First-principles data

rhombohedral B3Ba2BrS6 [R-3c, rhombohedral] / DFT-HSE06 / formation energy from the elements: -1.26 eV per atom
NaSn2As2 [P63/mmc] / r2SCAN+rVV10 / formation energy from the elements: -0.31 eV per atom
Li13Mg8Cu15Sb4 [P-3m1] / DFT-r2SCAN / formation energy from the elements: -0.34 eV per atom
hexagonal niobium diboride / DFT-r2SCAN / formation energy from the elements: -0.75 eV per atom; vs experimental value: formation enthalpy -255.9 kJ/mol (298 K, fluorine bomb calorimetry)
rhombohedral Al15AsO24 [R3, rhombohedral] / DFT-r2SCAN / formation energy from the elements: -3.11 eV per atom
orthorhombic FeO2 (iron dioxide) [Ima2, orthorhombic] / DFT-r2SCAN / formation energy from the elements: -1.13 eV per atom
orthorhombic LuPO4 (lutetium orthophosphate) [Cmcm, orthorhombic] / DFT-r2SCAN / formation energy from the elements: -3.22 eV per atom; vs experimental value: LuPO4 (I41/amd): formation enthalpy -1956 kJ/mol (powder, 298.15 K, oxide-melt solution calorimetry)
monoclinic HO4Rb2Ta [Cm, monoclinic] / DFT-r2SCAN / formation energy from the elements: -2.30 eV per atom
cubic NbRu2Ti [Fm-3m, cubic] / DFT-PBEsol / formation energy from the elements: -0.45 eV per atom
Rb2SiO3 [Cmcm] / DFT-r2SCAN / formation energy from the elements: -2.47 eV per atom; vs experimental value: Rb2SiO3 (phase not stated): formation enthalpy -352.8 kcal/mol (single crystal, 298 K)
tetragonal MnN2V [P4/mmm, tetragonal] / DFT-r2SCAN / formation energy from the elements: -0.90 eV per atom
trigonal CGaMgN3 [P3m1, trigonal] / DFT-r2SCAN / formation energy from the elements: -0.51 eV per atom
cubic Ca3S4Sn [Pm-3m, cubic] / r2SCAN+rVV10 / formation energy from the elements: -1.97 eV per atom
monoclinic O6PdSr2Ti [C2/m, monoclinic] / DFT-PBEsol / formation energy from the elements: -2.39 eV per atom
tetragonal ZnIn2Te4 (zinc indium telluride) [P-42m, tetragonal] / r2SCAN+rVV10 / formation energy from the elements: -0.47 eV per atom
CaGe2As2S2 [P-3m1] / r2SCAN+rVV10 / formation energy from the elements: -0.77 eV per atom